DFT results

At the DFT (r2SCAN) level, Ti2MoAl in P4/mmm shows a crystal density of 5.66 g/cm³, a formation energy with respect to competing phases of -17 meV/atom, a cohesive energy per atom of 5.01 eV atom⁻¹ and a N(EF) of 0.58 per eV per atom. According to hybrid DFT (HSE06), 2H-GaS has a calculated minimum vertical gap between the valence and conduction bands of 2.76 eV. As measured, GaS (P63/mmc) has a smallest direct gap of 3.1 eV (hexagonal layered). According to DFT (r2SCAN), L10 CuAu in P4/mmm (no spin) has a calculated energy band gap of 0.00 eV. At the DFT (r2SCAN) level, trigonal GaBaSiH in P3m1, trigonal shows a V/N of 20.8 Å³/atom. In the lab, it shows a volume of 21.11 Å³/atom (diffraction). At the VASP (PBEsol with hybrid band edges) level, GaSb, doped with 10^20.25 cm⁻³ Zn, grown at 700 °C with anion share 1 shows a log10 of the hole concentration in cm⁻³ of 20.25, an acceptor level above the valence band maximum of 0.0107 eV and a supersaturation expressed as a chemical potential difference of -0.171 eV. According to r²SCAN+rVV10, a neutral vacancy on the S sublattice (VS) in monoclinic HfTl2S3 in P21/m, monoclinic (S-rich conditions) has an energy of formation of 2.94 eV. According to DFT (r2SCAN), tetragonal Zr2Si2AsTe in P4/nmm, tetragonal has a magnetic moment per atom of 0.00 Bohr magnetons per atom. According to our DFT code (r²SCAN), the diamond NV⁻ center under an applied strain of (+2, +2, +2)% has a zero-phonon line energy of 1.867 eV, a Huang–Rhys parameter S of 2.34 and a z component of the Stark dipole of 2.14 D. According to r²SCAN+rVV10, B2 ZnTi in Pm-3m, cubic has a crystal density of 6.25 g/cm³, a cohesive energy per atom of 3.53 eV atom⁻¹ and a N(EF) of 0.218 per eV per atom. According to r²SCAN (on a learned potential's structures, which DFT didn't relax again where its forces were small, with any size correction from that potential's own relaxations), RbCaF3 in Pm-3m (ion: F, by: vacancy, directions: 1) has a fluorine vacancy migration energy of 0.39 eV. According to DFT (PBE), the +2%-strained H3CO–Si(NH)(O)–O–Si–CCH dimer surface has a destabilisation due to strain and steric congestion of 0.66 eV per dimer. According to hybrid DFT (HSE06), monoclinic Bi5NbO16As2 in P2, monoclinic has a calculated minimum vertical gap between the valence and conduction bands of 2.41 eV. At the r²SCAN+rVV10 level, La2ThSi2 in P4/mbm shows a heat of formation of -0.65 eV atom⁻¹. According to VASP (PBE, half hole), the Si(O)–Si dimer capped with NC– on the left and –H on the right has a Si 2p XPS shift of the right-hand atom of -0.06 eV. According to DFT (r2SCAN), monoclinic ordered Ga0.5Al1.5O3 in Cm, monoclinic has a heat of formation of -2.99 eV atom⁻¹. According to DFT (r2SCAN), orthorhombic IrRhV2 in Amm2, orthorhombic (remark: the magnetic order is undecided) has a magnetic moment per atom of 0.00 Bohr magnetons per atom. According to PET-MAD corrected by r²SCAN, by classical dynamics, TlBiF4 in P4/mmm (element: F, temperature: 800, vacancies: 0) has a base-10 logarithm of the fluorine tracer diffusion coefficient (or its upper limit) in the pristine crystal at 800 K from molecular dynamics using a DFT-corrected interatomic potential of -4.84 cm²/s, a logarithm of the fluorine ion conductivity (or its upper limit) in the pristine crystal at 800 K of 0.26 log₁₀ of S/cm and an Arrhenius barrier E_act for F diffusion in the ideal crystal, by MD with a DFT-corrected force field of 0.23 eV. According to hybrid DFT (HSE06), trigonal CdAs2O6 in P-31m, trigonal has a calculated minimum vertical gap between the valence and conduction bands of 4.72 eV. At the r²SCAN+rVV10 level, rhombohedral AlInZnSe4 in R3m, rhombohedral shows a V/N of 24.5 Å³/atom. At the rev-vdW-DF2 level, CaWO4 in I41/a shows a magnetic moment per atom of 0.00 Bohr magnetons per atom. At the r²SCAN+rVV10 level, rhombohedral Ir2ZrThSb2 (11-20) in R3m, rhombohedral shows an EA (semi-local DFT) of 3.11 eV and an ionization potential (semilocal DFT) of 3.98 eV. According to r²SCAN, against HSE06's band edges, a H interstitial defect (H_i) in half-Heusler MgLiSb in F-43m, cubic has an EC − ED of 0.87 eV, an acceptor ionization energy ΔEA from the valence band edge of 0.80 eV and a deepest defect level measured from the nearest band edge of 0.80 eV. According to a fit to the RPA's screening (on r²SCAN's bands), rhombohedral BiNaCl6 in R-3, rhombohedral has an inverse screening length of 1.18 Å⁻¹. According to DFT (PBEsol), Al2GaInN4 (2H polytype, 8 µm layer, dopant conc. 2E+15 cm⁻³) has a ΔE vs. binaries of 67.5 meV/atom. At the DFT (PBE) level, cubic Ni2ZrTe in Fm-3m, cubic shows a crystal density of 8.51 g/cm³, a formation energy with respect to competing phases of 405 meV/atom, a cohesive energy per atom of 4.71 eV atom⁻¹ and a N(EF) of 0.62 per eV per atom. According to DFT (r2SCAN), orthorhombic InAcSi (0 1 3) in Imma, orthorhombic has a WF of 3.81 eV. At the DFT (PBE) level, hydrogen dissolved in Cu alloyed with 100 ppm Ca at 155 °C shows a diffusion barrier of 0.355 eV and an E_bind (trap) of 0.180 eV. At the DD-r²SCANH with spin-orbit coupling level, cubic TiBeCs2O4 in F-43m, cubic shows a calculated energy band gap of 7.47 eV. According to hybrid DFT (HSE06), tetragonal SnCs2Br2Cl4 in I4/mmm, tetragonal has a calculated energy band gap of 3.15 eV. According to r²SCAN+rVV10, monoclinic ZrTe3 in P21/m, monoclinic has an exfoliation energy of 23.5 meV Å⁻² and an exfoliation energy E_exf (dispersion term omitted) of 6.6 meV Å⁻². At the DFT (r2SCAN) level, monoclinic NbTaCsS4 in Pm, monoclinic shows a heat of formation of -1.44 eV atom⁻¹. At the DFT (r2SCAN) level, B2 GaIr (1 0 0) shows a WF of 4.41 eV.